First-principles data

| Compound | Symmetry | Case | Theory | Result | measured |
|---|---|---|---|---|---|
| AlBP2 | P3m1 | +1% biaxial strain in the (11-20) plane | PBEsol | modulus of rigidity (Hill average) 71.45 GPa; polycrystalline Young's modulus (Hill) 173.6 GPa; E_strained − E_unstrained 2.650 meV/atom; half-trace of the in-plane stress tensor (compression negative) 2.680 GPa; νH 0.215 | - |
| rock-salt SnTe | Fm-3m | at 6 GPa | PBE | modulus of rigidity (Hill average) 33.92 GPa; polycrystalline Young's modulus (Hill) 87.03 GPa; elastic constant C11 183.8 GPa; elastic constant C12 8.19 GPa; elastic constant C44 15.66 GPa; νH 0.283 | SnTe (Fm-3m) at ambient pressure: shear modulus = 20.8 GPa (isotropic average of measured elastic constants), Young's modulus = 51.2 GPa (ultrasonic pulse echo), C11 = 112.5 GPa (298 K), C12 = 2.1 GPa (298 K), C44 = 9.69 GPa (298 K), Poisson's ratio = 0.267 (isotropic average of measured elastic constants) |